Simulation summary

r2SCAN+U predicts that Li2V5O12 (lithium vanadium oxide) (space group P1, triclinic) has a calculated density of 2.90 g/cm³ and a ΔE vs. competing phases of 74 meV/atom.

PBE gives RbCuS (rubidium copper sulfide) (space group P63/mmc, hexagonal) a heat of formation of -0.66 eV/atom.

r2SCAN gives LiHo(CN2)2 (space group C2/m, monoclinic) a heat of formation of -0.87 eV/atom.

PBE predicts that octalithium stannate (space group R-3, rhombohedral) has a volume per atom of 9.0 A^3/atom. Experimentally, Li8SnO6 (R-3) has a volume of 8.77 Å³/atom (diffraction).

r2SCAN+U gives Na5Co2F12 (sodium cobalt fluoride) (space group P-1, triclinic) (remark: the magnetic order is undecided) a magnetic moment per atom of 0.16 μB/atom.

r2SCAN+rVV10 predicts that Cs3CoFeO5 (cesium cobalt iron oxide) (space group R3m, rhombohedral) has a calculated density of 4.88 g/cm³, a ΔE vs. competing phases of 54 meV/atom and a cohesive energy (E_coh) of 4.24 eV/atom.

r2SCAN gives YRh2PtGa2 (space group Cmmm) a calculated density of 10.22 g/cm³, a ΔE vs. competing phases of 22 meV/atom, a cohesive energy (E_coh) of 5.31 eV/atom and a DOS at the Fermi level of 0.44 per eV per atom.

r2SCAN gives BeAl2S4 (beryllium aluminum sulfide) (space group Pmn21, orthorhombic) a calculated density of 2.33 g/cm³, a ΔE vs. competing phases of -9 meV/atom and a cohesive energy (E_coh) of 4.50 eV/atom.

r2SCAN gives Ca4FeCo(CN)4 (space group C2/m) a volume per atom of 14.4 A^3/atom.

r2SCAN predicts that Ga2P3H3 (space group Cc, monoclinic) has a magnetic moment per atom of 0.00 μB/atom.

HSE06 predicts that Rb3AsTe4 (space group I-43m, cubic) has a calculated minimum direct band gap of 1.02 eV.

HSE06 gives Sm2O(O2)2 (space group P4/mbm, tetragonal) (remark: 4f levels left out) a calculated VBM–CBM gap of 1.77 eV.